First-principles data

Q: What does PET-OMAD-S (machine-learned potential) give for Sb3Te2Se2 (C2/m)?
A: The cell volume per atom is 29.6 Å³/atom.

Task: estimate the r²SCAN+D3(BJ) result for CaGeSeO6 (P312).
Answer: cell volume per atom 11.5 Å³/atom

Task: estimate the PET-MAD-S 1.6+D3(BJ) (machine-learned potential) result for HgZn3S4 (Amm2).
Answer: cell volume per atom 20.8 Å³/atom

Task: estimate the DFT-PBEsol result for Cu2Au2InSb (Imm2).
Answer: cell volume per atom 17.5 Å³/atom

Q: What does PET-OMat-S (machine-learned potential) give for Au4InSnSb2 (Fmmm)?
A: The cell volume per atom is 23.9 Å³/atom.

Q: What does SevenNet-0 (machine-learned potential) give for KRbLiHgF6 (F-43m)?
A: The cell volume per atom is 15.8 Å³/atom.

Task: estimate the DFT-PBEsol result for Sn4PbGe3Se2Te6 (Pm).
Answer: cell volume per atom 28.4 Å³/atom

Task: estimate the PET-MAD-S 1.6 (machine-learned potential) result for Nb4Rh4As3P (Pm).
Answer: cell volume per atom 15.1 Å³/atom

Task: estimate the DFT-PBEsol result for Ta4Pt4SiGe3 (Pm).
Answer: cell volume per atom 15.5 Å³/atom

Task: estimate the MACE-MPA-0 (machine-learned potential) result for La2Zr3Zn2 (R3m).
Answer: cell volume per atom 24.5 Å³/atom

Q: What does SevenNet-0 (machine-learned potential) give for Sr3Bi2O (Cmcm)?
A: The cell volume per atom is 32.7 Å³/atom.

Q: What does DFT-PBEsol give for NdPdPb2 (Cmcm)?
A: The cell volume per atom is 26.4 Å³/atom.

Task: estimate the DFT-HSE06 result for Y5ScP2As3Sb (Cm).
Answer: cell volume per atom 24.1 Å³/atom

Task: estimate the PET-OMat-S+D3(BJ) (machine-learned potential) result for InGaAl4P2Sb4 (Cm).
Answer: cell volume per atom 26.7 Å³/atom

Q: What does DFT-PBEsol give for Mg2ZrSc5Ru4 (I4/mmm)?
A: The cell volume per atom is 18.5 Å³/atom.

Task: estimate the DFT-PBEsol result for SnLaBiPbO6 (R3).
Answer: cell volume per atom 15.6 Å³/atom

Q: What does DFT-r2SCAN give for KTl2Br3 (Immm)?
A: The cell volume per atom is 36.9 Å³/atom.

Q: What does DFT-PBEsol give for Hf2Ni2Sn (P42/mnm)?
A: The cell volume per atom is 16.3 Å³/atom.

Q: What does DFT-PBEsol give for Ti2NbIn (Fm-3m)?
A: The cell volume per atom is 17.4 Å³/atom.

Task: estimate the PET-OMAD-S (machine-learned potential) result for CdZnGe2As4 (I-4).
Answer: cell volume per atom 23.7 Å³/atom

Task: estimate the DFT-r2SCAN result for CsY2TlSe4 (P-6m2).
Answer: cell volume per atom 30.8 Å³/atom

Task: estimate the PET-OMat-S (machine-learned potential) result for Sr3In4Ge2 (C2/m).
Answer: cell volume per atom 29.4 Å³/atom

Task: estimate the DFT-HSE06 result for CuNiCo6Al4 (I4/mmm) (remark: doubtful: the cell isn't fully relaxed).
Answer: cell volume per atom 12.2 Å³/atom

Q: What does DFT-r2SCAN give for SrAu2SnSe2S2 (C2) (remark: doubtful: it relaxed to a cell whose proportions differ from the given one's by over 8%)?
A: The cell volume per atom is 27.8 Å³/atom.

Task: estimate the DFT-PBEsol result for MgS2 (Pa-3).
Answer: cell volume per atom 18.6 Å³/atom

Task: estimate the PET-OMAD-S (machine-learned potential) result for Ti3Rh4Au (R-3m).
Answer: cell volume per atom 14.6 Å³/atom

Q: What does DFT-r2SCAN give for BaNi3 (R-3m)?
A: The cell volume per atom is 19.2 Å³/atom.

Q: What does PET-OMat-S (machine-learned potential) give for Nb4Si4BiSb3 (I4mm)?
A: The cell volume per atom is 18.9 Å³/atom.

Task: estimate the DFT-PBEsol result for CaNbO3 (R-3m).
Answer: cell volume per atom 12.6 Å³/atom

As measured, Cu2ZnSiS4 (Pmn21) has a volume of 18.26 Å³/atom (296 K, diffraction).
Q: What does DFT-PBEsol give for kesterite copper zinc silicon sulfide?
A: The cell volume per atom is 17.6 Å³/atom.

Q: What does DFT-r2SCAN give for Al2PAs (Pmn21)?
A: The cell volume per atom is 21.6 Å³/atom.

Task: estimate the DFT-PBEsol result for Na2Li3SbO5 (Cm).
Answer: cell volume per atom 11.2 Å³/atom